Simulation summary

ScAl3N4 (space group P3m1) by GW (G0W0@PBE) -> calculated VBM–CBM gap 4.42 eV
HfCoNiSi2 (space group I-4m2), -0.5% uniaxial strain parallel to [110] by DFT-PBEsol -> calculated VBM–CBM gap 0.00 eV
selenium disulfide (space group C2), at 4 GPa by GW (G0W0@PBE) -> calculated VBM–CBM gap 1.34 eV
LaYCu2Sb4 (space group P4mm), +1.2% uniaxial strain parallel to [100] by DFT-PBEsol -> calculated VBM–CBM gap 0.00 eV
TiTaAlC (space group P-3m1), ε_biax = +1.5% in the (0001) plane by rev-vdW-DF2 -> calculated VBM–CBM gap 0.00 eV
ZrPI, 2D sheet, biaxial in-plane strain ε = +2% by HSE06@PBE -> calculated VBM–CBM gap 2.68 eV
MgZnO2 (space group I-42d) by DFT (r2SCAN) -> calculated VBM–CBM gap 2.55 eV; vs experimental value: MgZnO2 (alloy, P63mc): band gap = 4.5 eV (film)
ScTlS2 (space group P63/mmc), +2% biaxial strain in the (10-10) plane by hybrid DFT (HSE06) -> calculated VBM–CBM gap 1.39 eV; vs experimental value: unstrained ScTlS2 (P63/mmc): band gap = 1.51 eV (optical)
zinc blende aluminum arsenide, [111] axis strained by -3%, remaining dimensions unchanged by HSE06@PBE -> calculated VBM–CBM gap 1.90 eV; vs experimental value: unstrained AlAs (zinc blende, F-43m): band gap = 2.2 eV (300 K)
bismuth titanate (space group C2/m) by PBE0 -> calculated VBM–CBM gap 3.93 eV; vs experimental value: Bi4Ti3O12 (phase not stated): band gap = 2.9 eV
γ-CuI (space group F-43m) by hybrid DFT (HSE06) -> calculated VBM–CBM gap 2.69 eV; vs experimental value: band gap = 3.0 eV (approximate)
ordered MgS0.5Se0.5 (space group P-4m2) by GW (G0W0@PBE) -> calculated VBM–CBM gap 4.28 eV